| Formula | Symmetry | Functional | Result | experiment |
|---|---|---|---|---|
| CuZn2GaTe4 | I-4 | HSE06+D3 | calculated lowest direct bandgap 1.66 eV; calculated energy gap including spin-orbit interaction 1.37 eV; density ρ 5.98 g/cm³; formation energy with respect to competing phases 6 meV atom⁻¹ | - |
| NbSiO4 | I4_1/amd | HSE06 hybrid DFT | calculated lowest direct bandgap 2.58 eV | - |
| ordered Mg0.8Cd0.2Se | R3m | HSE06 hybrid DFT | calculated lowest direct bandgap 2.64 eV; density ρ 3.73 g/cm³; formation energy with respect to competing phases 6 meV atom⁻¹ | - |
| BaZrTe3 | Pnma | HSE06 hybrid DFT | calculated lowest direct bandgap 0.29 eV | - |
| X2-Lu2SiO5 | - | HSE06 hybrid DFT | calculated lowest direct bandgap 6.25 eV | optical gap = 6.6 eV (8 K) |
| BaTiN2 | P4/nmm | HSE06 hybrid DFT | calculated lowest direct bandgap 1.99 eV; calculated energy gap including spin-orbit interaction 1.73 eV | - |
| ordered Cd0.5Zn0.5Te | P-4m2 | HSE06+D3 | calculated lowest direct bandgap 1.94 eV; calculated energy gap including spin-orbit interaction 1.63 eV; density ρ 5.91 g/cm³; formation energy with respect to competing phases 11 meV atom⁻¹ | - |
| AlI3 | C2/m | HSE06 hybrid DFT | calculated lowest direct bandgap 4.16 eV | - |